Calculated properties

In the lab, ZrO (Fm-3m) shows a volume of 12.33 Å³/atom (diffraction). PBEsol gives hexagonal ZrO a volume of 12.6 Å³ per atom. SevenNet-l3i5 (machine-learned potential) gives MgRu₂Al₃ in P4/mmm a volume of 15.3 Å³ per atom. r2SCAN predicts that MnPd₃PtZn₃ in Pmmm has a volume of 14.2 Å³ per atom. PBEsol predicts that MgZr₃ in Fmmm has a volume of 21.6 Å³ per atom. r2SCAN gives Sc₉Bi₃C₂N in P3̄m1 a volume of 18.7 Å³ per atom. PET-MAD-S 1.6 (machine-learned potential) predicts that NbMo₄WCN₅ in Pm has a volume of 10.3 Å³ per atom. r2SCAN gives Fe₁₂GaSn in P2/m a volume of 12.4 Å³ per atom. When NiAl (Pm-3m) is measured, the volume is 11.96 Å³/atom (diffraction). EAM (force field) predicts that B2 NiAl in Pm3̄m has a volume of 13.3 Å³ per atom. SevenNet-l3i5+D3(BJ) (machine-learned potential) gives BaAg₂SnSe₂STe in P1 a volume of 27.6 Å³ per atom. Experimentally, Cr (Im-3m) has a volume of 11.99 Å³/atom (diffraction). PBEsol gives bcc Cr a volume of 11.1 Å³ per atom. HSE06 predicts that V16ON in Cmmm has a volume of 12.2 Å³ per atom. Experimentally, SrSiO3 (C2/c) has a volume of 14.87 Å³/atom (293 K, diffraction). PBEsol predicts that SrSiO₃ in Pm3̄m has a volume of 9.8 Å³ per atom. PBEsol predicts that Cd₄Hg₂Se₅Te in Cm has a volume of 29.4 Å³ per atom. OFR2 gives Ag₂AlGaSTe₃ in P1 a volume of 27.4 Å³ per atom. Experiment gives PbS (Fm-3m) a volume of 25.86 Å³/atom (120 K, diffraction). r2SCAN0 predicts that PbS in P6₃/mmc has a volume of 26.7 Å³ per atom. PBEsol predicts that Pd₂AuZn₆ in P6̄2m has a volume of 14.5 Å³ per atom. SevenNet-l3i5 (machine-learned potential) gives Cs₂TeI₄ in I4/mmm a volume of 55.5 Å³ per atom. PBEsol predicts that W₂Ir₃RhAl₂ in I4mm has a volume of 14.0 Å³ per atom. PET-OMat-S (machine-learned potential) predicts that HfZr₃Ti₄Ge₄ in Amm2 has a volume of 18.0 Å³ per atom. Experimentally, TlAsS2 (P21/c) has a volume of 25.65 Å³/atom (diffraction). r2SCAN+rVV10 predicts that TlAsS₂ in P1̄ has a volume of 26.0 Å³ per atom. MACE-MPA-0 (machine-learned potential) predicts that Pb₂Bi₂AsPO₁₀ in P1 has a volume of 16.6 Å³ per atom. PET-OMat-S (machine-learned potential) predicts that Li₆P₂Te₃Se₅ in P1 has a volume of 26.0 Å³ per atom. MACE-MPA-0+D3(BJ) (machine-learned potential) predicts that Mg₂Ga₂S₅ in C2/m has a volume of 19.8 Å³ per atom. HSE06+D3 predicts that W3SeS4Te in Cm has a volume of 19.8 Å³ per atom.